Calculated properties

NbFe$_{4}$Pd (F-43m) | PBEsol+SOC | net spin moment 1.24 μB per atom
MoN$_{2}$F$_{4}$ (P-1), -1.6% uniaxial strain along [100] | HISS | net spin moment 0.29 μB per atom
Mn$_{2}$CoSn (F-43m) | LDA (VWN) | net spin moment 1.83 μB per atom; vs experimental value: saturation moment per atom 0.745 μB (polycrystal, 5 K, SQUID)
CaTi2Au3 (P4/mmm) | HSE | net spin moment 0.43 μB per atom
full-Heusler MnCo$_{2}$Sn, -1.5% biaxial strain in the (001) plane | PBEsol+SOC | net spin moment 1.25 μB per atom; vs experimental value: unstrained MnCo2Sn (Fm-3m): saturation moment per atom 1.27 μB (saturation magnetisation)
BaSrCaFeO$_{5}$ (Imm2), at 4 GPa | r²SCAN | net spin moment 0.44 μB per atom
Ti2Cu3Ga (R-3m) | r²SCAN+D3(BJ)-ATM | net spin moment 0.49 μB per atom
Hf2Zr2TiCrN6 (C2) | GGA-PBEsol (remark: not the ground state) | net spin moment 0.22 μB per atom